Crystal & Space group & System & Theory & Remark & Result & measured \\
\hline
spinel magnesium orthogermanate & - & +1.2% uniaxial strain along [001] & PBEsol & without LO-TO splitting & highest Γ-point phonon frequency 740 cm-1 & unstrained Mg2GeO4 (Fd-3m): highest zone-centre phonon = 777 cm⁻¹ (powder, Raman) \\
Al$_{2}$BPAs$_{2}$ & No. 156 & +0.5% biaxial strain in the (0001) plane & r2SCAN & - & ε$_{⊥}$ (normal to the (0001) plane) -0.212 % & - \\
ordered GaP$_{0.25}$As$_{0.75}$ & No. 115 & - & PET-OMat-S (machine-learned potential) & - & heat of formation -0.35 eV atom⁻¹ & - \\
Rh6CuNiAl4 & I4/mmm & - & r2SCAN & - & mean atomic volume 13.0 A^3/atom & - \\
Sr$_{2}$GaO$_{4}$ & No. 139 & - & r2SCAN & - & heat of formation -2.43 eV atom⁻¹ & - \\
HfZr2PbO8 & I-42m & at 10 GPa & HSE06 & - & calculated energy band gap 3.71 eV & - \\
Ag$_{3}$NbS$_{2}$TeSe & No. 8 & -1% biaxial strain in the (001) plane & SevenNet-0 (machine-learned potential) & - & energy relative to the unstrained structure 0.739 meV atom⁻¹; average in-plane normal stress (+ tensile, − compressive) -0.401 GPa & - \\
K$_{3}$Ag$_{3}$Sb$_{2}$ & No. 166 & - & PBEsol & - & lowest Γ-point phonon frequency excluding acoustic modes (imaginary reported as negative) 53.82 cm-1 & - \\
Co$_{3}$Al$_{2}$B$_{2}$ & No. 65 & - & r2SCAN & - & mean atomic volume 9.6 A^3/atom & - \\
RuLiO$_{3}$ & No. 47 & - & HSE06 & - & heat of formation -1.01 eV atom⁻¹ & - \\
MnFe$_{3}$ & No. 221 & - & MEAM (force field) & without LO-TO splitting & highest Γ-point phonon frequency 218 cm-1 & - \\
CaYCu$_{4}$ & No. 216 & - & MACE-MPA-0 (machine-learned potential) & - & arithmetic mean of the Voigt and Reuss shear moduli 25.01 GPa; Young's modulus E in the Hill approximation 67.06 GPa; elastic tensor component C$_{11}$ 97.26 GPa; elastic tensor component C$_{12}$ 56.66 GPa; elastic tensor component C$_{44}$ 28.75 GPa; Hill-averaged Poisson ratio 0.341 & - \\
AuReO$_{4}$ & No. 82 & - & r2SCAN & doubtful: it relaxed to a cell whose proportions differ from the given one's by over 8% & m$_{h}$* (harmonic average over directions) 1.598 m_0 & - \\
HfAg$_{2}$In & No. 10 & - & PET-OMat-S (machine-learned potential) & - & compression modulus 83 GPa & - \\
VMo$_{2}$AlN$_{4}$ & No. 156 & - & r²SCAN+SOC & - & mean atomic volume 11.2 A^3/atom & - \\
HfRh & Pm-3m & - & PET-OMAD-S (machine-learned potential) & - & mean atomic volume 16.9 A^3/atom & volume = 16.80 Å³/atom (diffraction) \\